First-principles data

compound; space group; system; functional; remark; result; experiment
Al1 Ga1 Se3; Cc, monoclinic; -; PBE; -; heat of formation -0.71 eV atom⁻¹; -
Al1 In3 P4; Amm2, orthorhombic; -; HSE06+D3(BJ)-ATM; -; computed E_gap 1.74 eV; Al1 In3 P4 (alloy, P63mc): band gap = 2.05 eV (nanostructure, 300 K, cathodoluminescence)
hcp Hf; -; -; PBE; -; computed E_gap 0.00 eV; band gap = 0 eV (hcp, a metal, no gap)
Cd1 Hg1 Se2 Te2 Zn2; Pmm2, orthorhombic; superlattice with 2/2 periodicity; Stillinger-Weber (force field); -; mean atomic volume 28.0 Å3/atom; -
Hg1 S2 Zn1; Pmn21, orthorhombic; -; GLLB-SC; -; hole conductivity effective mass (directional harmonic mean) 0.336 m_e; -
CsCl-type LiMg; -; -; SevenNet-0 (machine-learned potential); -; mean atomic volume 20.2 Å3/atom; -
Ga1 In1 S2; -; sheet, 2L, θ = 180°, S atop Ga; PBE+D3(BJ); doubtful; CBM depth below vacuum 4.29 eV; -
S1 Se1 Sr2; P4/mmm, tetragonal; superlattice with 3/3 periodicity; PBE; doubtful; effective mass of electrons 0.41 m_e; -
L12-ordered Fe3Pt; -; -; rSCAN; -; net magnetic moment μ 2.26 Bohr magnetons per atom; saturation moment per atom = 2.2 μB (Cu3Au (L1_2) type, ordered, extrapolated to 0 K, magnetization)
Ba1 Nb1 O6 Sr1 Ti1; P4/mmm, tetragonal; superlattice with 2/2 periodicity; PBE; doubtful: the k-mesh, or the interpolation on it, may be too coarse; electronic DOS in a window of about ±0.4 eV centered on the Fermi energy 0.206 states/eV per atom; -
hcp Ir; P63/mmc; -; CHGNet 0.3.0 (machine-learned potential); -; mean atomic volume 14.6 Å3/atom; Ir (Fm-3m): volume = 14.15 Å³/atom (diffraction)
Co1 Ni1 Pt1; P3m1, trigonal; -; EAM (force field); -; mean atomic volume 12.2 Å3/atom; -